Computed values

According to PBEsol, Cu3Zn2S4 (space group Pm) has a density ρ of 4.82 g cm⁻³ and a density of states at the Fermi energy of 0.28 per eV per atom.
At the r2SCAN level, SnS grown at 500 °C (anion share 0.98) with Na at a doping level of 10^19.95 cm⁻³ shows a log10 of the p-type carrier density in 1/cm³ of 20.14, an acceptor ionization energy of 0.00141 eV, a common logarithm of the compensating charge per cubic centimetre of 14.09 and a dopant chemical potential relative to saturation of -0.186 eV.
According to r2SCAN, MgBH (space group R-3m) has a ΔEf of -0.10 eV/atom.
At the r2SCAN level, Li3N (space group P6/mmm) shows a net magnetic moment μ of 0.00 μB per atom.
According to PBE hop and exchange barriers with kinetic Monte Carlo, the Ag epilayer grown at 0.001 monolayers/s on a (100)-oriented Ag substrate at 207 K has an atoms entering the seed layer via the exchange mechanism of 0.0 %.
According to r2SCAN+rVV10, Tl2Cd2O3 (space group P21/c) has a density ρ of 9.26 g cm⁻³ and a cohesive energy of 3.17 eV/atom.
At the r2SCAN level, AcCo2Ge2 (space group I4/mmm) shows a ΔEf of -0.47 eV/atom.
According to HSE06, TlPbI3 (space group Cmcm) has a calculated minimum vertical gap between the valence and conduction bands of 2.79 eV. In the lab, it shows a band gap of 2.25 eV (single crystal).
According to r2SCAN, the (331) facet of Li2PdPb (space group F-43m) has a specific surface energy of 0.76 J m-2.
At the r2SCAN level, HfGeO4 (space group I41/amd) shows a V/N of 11.6 Å³/atom. Experimentally, HfGeO4 (I41/a) has a volume of 10.34 Å³/atom (diffraction).
According to r2SCAN+rVV10, the (001) facet of TlCl3 (space group C2/m) has a valence band maximum below the vacuum level of 8.43 eV.
At the r2SCAN level, H-phase Ti2AlC shows a ΔEf of -0.79 eV/atom.